Computed values

Crystal	Space group	Functional	Result	experiment
monoclinic actinium manganese molybdenum oxide Ac2MnMoO6	P2_1/c	r²SCAN	formation energy from the elements -2.90 eV atom⁻¹	-
orthorhombic Na-Ba-Tl-Bi compound NaBa4TlBi4	I222	r2SCAN+rVV10	bulk modulus K 29 GPa	-
cubic sodium hydride NaH	Fm-3m	PBE	calculated direct gap Eg^dir 4.63 eV	-
2H-BaMnO3	P6_3/mmc	r²SCAN	density 5.88 g/cc; energy of cohesion 5.38 eV atom⁻¹	BaMnO3 (β, hexagonal, P63/mmc): density = 6.11 g/cm³ (X-ray density)
BaCo2O4	C2	r2SCAN+U	density 4.79 g/cc	-
tetragonal barium lanthanum titanium oxide BaLaTi2O6	P4/mmm	PBE	formation energy from the elements -3.18 eV atom⁻¹	-
Ba2AuN	Cmcm	r2SCAN+rVV10	cell volume per atom 26.8 Å3/atom	-
KNa2BrF2	P4/mmm	HSE06	calculated direct gap Eg^dir 5.78 eV	-
tetragonal sodium cobalt oxide Na4CoO4	P-42_1c	PBE	maximum magnetic moment on an individual atom 2.82 μ_B; magnetization 0.00 T; E(lowest non-FM order) − E(FM) -12 meV per magnetic atom	-
NiRuGa2	Fm-3m	r²SCAN	cell volume per atom 12.8 Å3/atom	-
hexagonal cesium palladium fluoride CsPdF3	P6_3/mmc	r²SCAN	maximum magnetic moment on an individual atom 1.31 μ_B; magnetization 0.09 T	-
tetragonal sodium thallium technetium oxide NaTlTc2O8	I-4	HSE06	calculated band-gap energy 3.03 eV	-
Li2BeOF2	R3m	PBE0	calculated direct gap Eg^dir 10.40 eV; density 2.82 g/cc; decomposition energy (negative if stable) 70 meV atom⁻¹	-
BiBO3	Cc	r2SCAN+rVV10	net magnetization 0.00 μB/atom	-
monoclinic lithium iron chromium oxide Li2FeCrO4	P2/c	r2SCAN+U	cell volume per atom 8.7 Å3/atom	-
rhombohedral scandium vanadium fluoride ScVF6	R-3	r2SCAN+U	bulk modulus K 16 GPa	-
SrPd2AuGa2	Imma	r²SCAN	density 9.22 g/cc; energy of cohesion 3.90 eV atom⁻¹; DOS at EF 0.30 per eV per atom	-
scheelite-type PbWO4	-	an optimally tuned hybrid (PBE-based)	tuned short-range exact-exchange admixture 22.7 %; WF spread Ω for the orbital used to tune the hybrid 1.14 Å²	-
GdScO3	Pnma	r²SCAN	density 6.64 g/cc; decomposition energy (negative if stable) -6 meV atom⁻¹; energy of cohesion 7.11 eV atom⁻¹	density = 6.638 g/cm³ (perovskite, from unit-cell volume)
Mn2(CO3)(SeO3)	P21/m	r2SCAN+U	net magnetization 0.00 μB/atom	-
cubic CaCu3Ge4O12	Im-3	PBE	maximum magnetic moment on an individual atom 0.61 μ_B; magnetization 0.18 T; E(lowest non-FM order) − E(FM) 2 meV per magnetic atom	ordered moment = 1.1 μB (polycrystal, for Cu, 5 K, SQUID saturation magnetization per Cu)
Si2H4O(OH)Cl	P1	r2SCAN+D4	formation energy from the elements -0.98 eV atom⁻¹	-
tetragonal manganese chloride MnCl2	I-42d	r2SCAN+U	cell volume per atom 28.2 Å3/atom	-
KNaU2O6	Pmc21	r2SCAN+U	calculated direct gap Eg^dir 2.44 eV	-
TlHgBr3	Cmcm	r2SCAN+rVV10	formation energy from the elements -0.71 eV atom⁻¹	-
monoclinic thorium hafnium selenide ThHfSe4	P2/c	r2SCAN+rVV10	net magnetization 0.00 μB/atom	-
cubic cobalt nickel nitride Co3NiN	Pm-3m	r²SCAN	cell volume per atom 10.1 Å3/atom	-
monoclinic PtBrCl	Cm	r2SCAN+D4	net magnetization 0.00 μB/atom	-
hexagonal Er-Pt-In compound ErPt2In	P6_3/mmc	r²SCAN	density 14.07 g/cc; decomposition energy (negative if stable) -24 meV atom⁻¹; DOS at EF 0.55 per eV per atom	-
cubic lanthanum platinum boride LaPtB	P2_13	r²SCAN	cell volume per atom 18.4 Å3/atom	-
NaLa(CO3)2	Pmc21	PBE	calculated direct gap Eg^dir 4.26 eV	-
orthorhombic Ta3NbSiTe4	Pbam	r2SCAN+rVV10	cell volume per atom 26.2 Å3/atom	-